DFT results

Crystal  Space group  System  observed  Theory  V/N [A^3/atom]
Ti2AgAl5  #3  -  -  DFT (r2SCAN)  16.3
wurtzite InN  #186  -1.5% biaxial strain in the (10-10) plane  unstrained InN (P63mc): volume 15.39 Å³/atom (diffraction)  GFN1-xTB (tight binding)  17.1
MgIn  R-3m  -  MgIn (P4/mmm): volume 23.03 Å³/atom (diffraction)  DFT (LDA)  22.7
Co2CuAl5  #6  -  -  DFT (PBE)  13.3
Sn2SiGe3  #156  +1.5% biaxial strain in the (0001) plane  -  r²SCAN+rVV10  26.7
InAlBN3  #156  -  -  AM05  10.5
TaVSe5  #25  -  -  PET-MAD-S 1.6 (machine-learned potential)  31.9
KLiCoO2  C2/m  -  -  PBE+U  13.2
RuAl2  I4/mmm  at 20 GPa  -  DFT (PBE)  12.7
CaCr2P2O10  #70  -  -  PBE+U  11.2
CoNiGeSi  P21  -  -  MACE-MPA-0 (machine-learned potential)  11.7
Na4TeO5  P-1  -  volume 11.88 Å³/atom (diffraction)  SevenNet-0 (machine-learned potential)  12.8
Mo6SbSe8  R-3  -  -  PET-OMAD-S (machine-learned potential)  20.0
GeC3O8  #5  -  -  DFT (r2SCAN)  8.9
anyuiite (AuPb2)  -  -  volume 25.13 Å³/atom (diffraction)  DFT (PBEsol)  25.4
In2Ga3AlN6  P3m1  -  -  GFN1-xTB (tight binding)  14.2
Ta2NbAsO10  #6  at 10 GPa  -  PET-OMAD-S (machine-learned potential)  12.7
TiTa  Cmmm  -  -  SevenNet-0 (machine-learned potential)  17.7
scheelite-type ZrGeO4  -  -  volume 10.41 Å³/atom (diffraction)  DFT (PBE)  10.8
siderite (FeCO3)  R-3c  -3% uniaxial strain along [1-100]  unstrained FeCO3 (R-3c): volume 9.75 Å³/atom (diffraction)  DFT (r2SCAN)  9.5
ordered Sc0.5In0.5N  #8  -  -  DFT (PBE)  15.2
In7As6Sb  #160  -  -  GFN1-xTB (tight binding)  29.0
ordered Ge0.25Si0.75O2  #143  -1.5% biaxial strain in the (0001) plane  -  rigid-ion Morse (force field)  17.2
pyrite-type SiAs2  #205  -  volume 18.21 Å³/atom (diffraction)  PET-OMAD-S (machine-learned potential)  18.3